DFT results

[DFT-PBE] Ge2MoCrTe6, two-dimensional (2D) nanosheet: theoretical band gap = 0.2 eV
[DFT (r2SCAN)] Zr2TaN3 in I4/mmm, No. 139: lattice constant a = 3.199 Å, lattice constant c = 13.56 Å, density = 9.698 g/cm³, mean distance to the nearest neighbour = 2.233 Å, shortest distance from Ta to its first shell of neighbours = 2.244 Å, longest distance from Ta to its first shell of neighbours = 2.262 Å
[HSE03] YScN2 in P3m1, No. 156, external pressure of 3 GPa: theoretical band gap = 2.1 eV
[LAK] Ti2PbSrO6 in P4/mmm, No. 123, external pressure of 12 GPa: volume = 12 Å³/atom
[DFT-PBEsol] Ga2TeSe, sheet (remark: doubtful): electron affinity = 4.2 eV
[DFT-PBEsol] GaAlIn2O6 in Cm, No. 8, biaxial ε_∥ = -1.5%, (100) plane: energy relative to the unstrained cell = 4.513 meV/atom, mean in-plane stress, positive in tension = -3.711 GPa
[MACE-MPA-0 (machine-learned potential)] In6PAs5 in P3m1, No. 156: formation energy = -0.2 eV/atom
[GLLB-SC] Mg4S3Te in Cm, No. 8, external pressure of 4 GPa: theoretical band gap = 4.1 eV
[DFT-PBE] NiAuPtFe in Pmmm, No. 47 (remark: not the ground state): net magnetic moment = 1.1 μB/atom
[DFT-PBEsol] titanium dioxide (TiO2) in Pca21, No. 29, in the HfO2 lattice (remark: doubtful): mean distance to the nearest neighbour = 1.894 Å, mean distance from the Ti site to its 7 nearest neighbours = 2.144 Å
[EAM (force field)] Cu in Fm-3m, +0.8% uniaxial strain along [110]: volume = 12 Å³/atom; vs expt.: unstrained Cu (Fm-3m): volume = 11.79 Å³/atom (293 K, diffraction)
[DFT-PBE] orthorhombic perovskite FeTiO3: net magnetic moment = 0.8 μB/atom
[PET-MAD-S 1.6 (machine-learned potential)] Y4Te2Se in R-3m (remark: without LO-TO splitting): highest zone-center phonon frequency = 194 cm-1
[PBEsol+D3(BJ)] AlBiO3 in R3m, No. 160, external pressure of 2.5 GPa: mean electron effective mass = 0.29 m_e
[DFT-PBEsol] WSSe, sheet, +2% uniaxial strain in its plane, at right angles to a shortest lattice vector: theoretical band gap = 1.6 eV
[DFT-PBE] B1 sodium iodide: hole mass (harmonic mean over directions) = 0.817 m_e
[DFT-PBE] AuCu3-type Pd3La: volume = 19 Å³/atom; vs expt.: volume = 18.85 Å³/atom (diffraction)
[DFT (LDA)] InAuO2 in P63/mmc, No. 194 (remark: doubtful): density of states within about 0.2 eV of the Fermi level = 0.063 states/eV per atom
[DFT (LDA)] Sn2SSe in P4/mmm, No. 123, in the Pb2SSe lattice: mean distance to the nearest neighbour = 2.976 Å, mean distance from the Sn site to its 6 nearest neighbours = 2.977 Å
[HSE06@PBE] BiSbSe2Te, two-dimensional (2D) nanosheet: theoretical band gap = 1.3 eV
[DFT (LDA)] hcp rhenium, biaxial ε_∥ = +1.5%, (0001) plane: density of states within about 0.2 eV of the Fermi level = 0.853 states/eV per atom, energy relative to the unstrained cell = 14.28 meV/atom, mean in-plane stress, positive in tension = 10.83 GPa
[PET-OMAD-S (machine-learned potential)] SnGeC14 in P-4m2, No. 115, external pressure of 4 GPa: volume = 7 Å³/atom
[HSE06@PBE] Cs2Sn2Cl3Br3 in P4mm, +1.6% biaxial strain in the (110) plane: theoretical smallest direct gap = 1.324 eV; vs expt.: unstrained CsSnCl1.5Br1.5 (alloy, Pm-3m): band gap = 2.26 eV (diffuse reflectance)
[GFN1-xTB (tight binding)] niobium diselenide (NbSe2), two-dimensional (2D) nanosheet, biaxial strain ε_∥ = -1.5%: theoretical band gap = 0.0 eV